According to LDA, CaIrNiP2 in I-4m2, #119 has a computed electronic band gap of 0.00 eV. At the HSE06 level, the (100) surface of Ag7Cu2 in P-1, #2 (d_slab = 9.6 Å) shows a computed electronic band gap of 0.00 eV. At the HISS level, a 2D form of Sn2HfF8 in C2/m, #12 (layer number N = 1) shows a computed electronic band gap of 6.36 eV. According to r²SCAN, ZnInNO in Pmc21 has a computed electronic band gap of 0.20 eV. According to GGA-PBEsol, the (100) surface of CeRuSi3 in I4mm, #107 (d_slab = 6.2 Å) has a computed electronic band gap of 0.00 eV. In experiments on bulk CeRuSi3 (I4mm), the band gap is 0 eV (a metal, no gap). At the PBEsol+DMFT level, the (010) surface of ZrCoSi in P21/m (5.7 Å film) shows a computed electronic band gap of 0.00 eV. At the HSE06 level, the (110) surface of WAg in Cmme, #67 (d_slab = 10.3 Å) shows a computed electronic band gap of 0.00 eV. According to r²SCAN, the (010) surface of ordered Mg0.5Zn0.5Se in Pmc2_1, #26 (d_slab = 7.1 Å) has a computed electronic band gap of 2.93 eV.